Simulation summary

GGA-PBE gives GeCo (space group Pm3̄m) a density of states within about 0.2 eV of the Fermi level of 0.597 states/eV per atom, a mean Fermi velocity of 3.850 10⁵ m/s, a spin polarisation near the Fermi level of -33.13 % and a largest spin moment on one atom of 0.851 μB.
PBE+U gives Sn₃ZrO₈ (space group P3m1) a volume of 30.7 Å³/atom.
GGA-PBE gives Al₂Ga₂Sb₃As (space group Fmm2) a volume of 28.4 Å³/atom.
GGA-PBEsol predicts that MoFeSi₂ (space group P2₁) ([010], [100] shear strain component = +4.5%) has a mean distance to the nearest neighbour of 2.330 Å, a shortest distance from Fe to its first shell of neighbours of 2.243 Å and a longest distance from Fe to its first shell of neighbours of 2.944 Å.
GGA-PBEsol gives a freestanding sheet of ordered Hf₀.₅Ti₀.₅S₃ (-2% in-plane biaxial strain) (remark: doubtful: the gap is so narrow that the bands may be inverted) a hole mass (harmonic mean over directions) of 0.346 m_e.
LDA gives InAgTi₂ (space group P4mm) a density of states within about 0.2 eV of the Fermi level of 1.003 states/eV per atom and a mean Fermi velocity of 2.573 10⁵ m/s.
GGA-PBEsol gives defect chalcopyrite Ga₂HgS₄ (uniaxially strained by +2% along [001], zero transverse strain) a lowest optical phonon at the zone centre (negative if imaginary) of 58.09 cm⁻¹.
GGA-PBEsol gives RuCd2Al (space group Pm) a computed band gap of 0.00 eV.
LDA predicts that Mn₂HgSeTe₂ (space group P3m1) (remark: not the ground state) has a net moment of 1.61 μB/atom.
GGA-PBEsol predicts that Na₂SiO₃ (space group Cmc2₁) has a computed band gap of 3.89 eV.
r2SCAN+SOC gives TiNbTa₂N₄ (space group P3m1) a density of states within about 0.4 eV of the Fermi level of 0.291 states/eV per atom.
GGA-PBEsol gives AlCuRu (space group I4mm) a volume of 12.9 Å³/atom.
SevenNet-0+D3(BJ) (machine-learned potential) gives BSbO4 (space group I-4) an energy of formation of -1.68 eV/atom.
PET-OMat-S+D3(BJ) (machine-learned potential) gives PbCs₄CTe (space group R3m) an energy of formation of 0.07 eV/atom.
r²SCAN predicts that TaFeBa₂O₆ (space group P4/mmm) (-4.5% axial strain in the [110] direction) (remark: not the ground state) has a net moment of 0.46 μB/atom.
LDA gives AuIn2 (space group Fm-3m) (remark: doubtful) a density of 10.45 g/cm³. Measurements on it find a density of 10.3 g/cm³.
PBE+D3 gives InB₃N₂P₂ (space group P2₁/m) (remark: doubtful: it includes the strain energy of another functional's geometry) an energy of formation of 0.02 eV/atom.
PBE+U predicts that VCuCsO₄ (space group P31c) has an energy of formation of -1.93 eV/atom.
r²SCAN predicts that WZ GaAs has an elastic Debye temperature of 347.9 K. Experiment gives GaAs (phase not stated) a Debye temperature of 345 K (listed as high-temperature value).
MACE-MPA-0 (machine-learned potential) gives β-ZnNi (space group Pm3̄m) (-1.2% axial strain in the [001] direction) (remark: without LO-TO splitting) a top optical phonon of 216 cm-1.
GGA-PBE gives chalcopyrite SnMgAs₂ an energy of formation of -0.31 eV/atom.
GGA-PBE gives Sn₂In₃ (space group Fmmm) (under biaxial strain of +0.8% in the (001) plane) a density of states within about 0.2 eV of the Fermi level of 0.509 states/eV per atom.
rSCAN gives HgCd₂F₆ (space group P3̄m1) an energy of formation of -2.22 eV/atom.
GGA-PBEsol gives TaGeSi (space group Fdd2) (+0.5% axial strain in the [100] direction) a computed band gap of 0.00 eV. Experiment gives unstrained TaGeSi (phase not stated) a band gap of 0 eV (metallic, no gap).
HSE06 gives MgGeO₃ (space group Cm) ([010], [100] shear strain component = +4.5%) a computed smallest direct gap of 1.696 eV. In the lab, unstrained MgGeO3 (Pbca) shows an optical gap of 5.68 eV (polycrystal, 295 K, diffuse reflectance).
GGA-PBEsol gives Ru₃Mn (space group P4/mmm) (fixed MnFe₃ cell) a mean distance to the nearest neighbour of 2.370 Å and a mean distance from the Ru site to its 8 nearest neighbours of 2.438 Å.
PET-OMat-S (machine-learned potential) gives GeO₂ (space group P6₃22) a volume of 18.1 Å³/atom. In experiments on GeO2 (P42/mnm), the volume is 9.21 Å³/atom (diffraction).
r²SCAN predicts that Ti3W3Ir2 (space group Pmm2) has a longest distance from Ti to its first shell of neighbours of 3.092 Å.
PET-MAD-S 1.6 (machine-learned potential) gives MoZrC₂ (space group P4/mmm) (fixed TaMoC₂ cell) a bulk modulus of 351 GPa.
LDA gives NiCoP₂ (space group P4/mmm) a density of states within about 0.2 eV of the Fermi level of 0.632 states/eV per atom and a mean Fermi velocity of 3.962 10⁵ m/s.
GGA-PBEsol predicts that a freestanding sheet of WSeTe has a lattice constant a of 3.377 Å, a mean distance to the nearest neighbour of 2.591 Å and a height between the outermost atoms of 3.489 Å.
PBE+U predicts that MnSrSi₂O₇ (space group Cmcm) has an energy of formation of -2.82 eV/atom.